formula & space group & case & functional & remark & result & experimental value \\
\hline
Li$_{3}$YSc$_{2}$S$_{3}$Te$_{3}$ & P31m & -1.6% biaxial strain parallel to (10$\bar{1}$0) & DFT-HSE06 & - & lowest zone-centre optic mode frequency (negative when imaginary) 64.72 1/cm & - \\
FeB-type TiSi & - & - & DFT-r2SCAN & - & electronic density of states near the Fermi level (within about 0.2 eV) 0.275 states/eV per atom & - \\
CsCuO & Cmcm & - & WC & - & calculated lowest direct band-gap energy E$_{dir}$ 1.175 eV & - \\
MgB$_{2}$SiN$_{4}$ & I$\bar{4}$2m & - & DFT-r2SCAN & - & electron effective mass m* 0.43 m_e & - \\
Al2PAs & P3m1 & +1.2% biaxial strain in the (0001) plane & GFN1-xTB (tight binding) & without LO-TO splitting & maximum zone-center phonon frequency (no LO-TO splitting) 383 1/cm & - \\
LaLu$_{3}$Ag$_{4}$O$_{4}$ & I4mm & - & DFT-PBEsol & - & volume 17.8 Å³ per atom & - \\
In3GaAlP5 & Cm & - & r2SCAN+SOC & - & volume 23.4 Å³ per atom & - \\
6H-SiC & P63mc & - & DFT-HSE06 & - & a-axis length 3.074 angstrom; c 15.08 angstrom; mass per unit volume 3.238 g/cm³; mean nearest-neighbor separation 1.882 angstrom & a = 3.08, c = 15.1 Å (α, 298 K), density = 3210 kg/m³, or 3.21 g/cm³ (6H, 300 K) \\
NiAs-type ScTe & - & uniaxially strained by -1.5% along [11$\bar{2}$0] & DFT-PBEsol & - & volume 24.4 Å³ per atom & - \\
monoclinic Ba$_{2}$BiSbO$_{6}$ & - & uniaxially strained by +3% along [100] & PET-OMat-S (machine-learned potential) & - & strain energy per atom 6.443 meV per atom; longitudinal stress in uniaxial tension (+) or compression (−) 4.225 GPa & - \\
In$_{6}$Sb$_{3}$Te$_{2}$Se & C2/m & - & DFT-HSE06 & - & formation enthalpy -0.23 eV atom⁻¹ & - \\
MgGaAlSeSTe$_{2}$ & P1 & - & DFT-r2SCAN & - & ε$_{∞}$ (isotropic average) 6.024; directionally averaged long-wavelength refractive index 2.454 & - \\
HgZn2S3 & C2 & - & PET-OMat-S (machine-learned potential) & - & bulk modulus B 51 GPa & - \\
ScInZr$_{2}$C$_{4}$ & Cmmm & constrained to the ScInZr$_{2}$N$_{4}$ lattice & DFT-PBEsol & - & intrinsic resistivity at 300 K 26.9 uOhm cm & - \\
Heusler ZrNi$_{2}$Ga & Fm$\bar{3}$m & - & PET-OMat-S (machine-learned potential) & - & volume 14.2 Å³ per atom & volume = 14.21 Å³/atom (diffraction) \\
Ti$_{4}$ZnInO$_{2}$ & P$\bar{6}$m2 & - & DFT-PBEsol & - & lowest zone-centre optic mode frequency (negative when imaginary) 75.07 1/cm & - \\
Hf$_{3}$MoSe$_{5}$Te$_{3}$ & P3m1 & - & MN15-L & - & electronic density of states near the Fermi level (within about 0.4 eV) 0.374 states/eV per atom & - \\
Si$_{3}$C$_{2}$Ge & Imm2 & - & MS1 & doubtful: it includes the strain energy of another functional's geometry & formation enthalpy 0.15 eV atom⁻¹ & - \\
TaNb$_{2}$W$_{2}$Mo & Amm2 & - & DFT-HSE06 & - & volume 16.6 Å³ per atom & - \\
KNaTiWN$_{4}$ & I$\bar{4}$ & - & DFT-HSE06 & - & mass per unit volume 4.500 g/cm³; mean nearest-neighbor separation 2.072 angstrom; a-axis length 5.562 angstrom; c 8.347 angstrom; avg. distance from K to its 4 NNs 2.744 angstrom; avg. distance from Na to its 4 NNs 2.670 angstrom & - \\
LiAgGa$_{2}$S$_{4}$ & I$\bar{4}$2m & - & vdW-DF2 & - & electron effective mass m* 0.21 m_e & - \\
YAlF6 & Fm-3m & -1.5% biaxial strain in the (001) plane & HISS & - & volume 15.2 Å³ per atom & - \\
MoTi$_{5}$C$_{4}$Si$_{2}$ & P3m1 & - & DFT-HSE06 & - & calculated electronic band gap 0.00 eV & - \\
Pb$_{2}$Si$_{3}$C$_{4}$Ge & I$\bar{4}$m2 & - & MACE-MPA-0 (machine-learned potential) & doubtful: it relaxed to a cell whose proportions differ from the given one's by over 8% & formation enthalpy 0.59 eV atom⁻¹ & - \\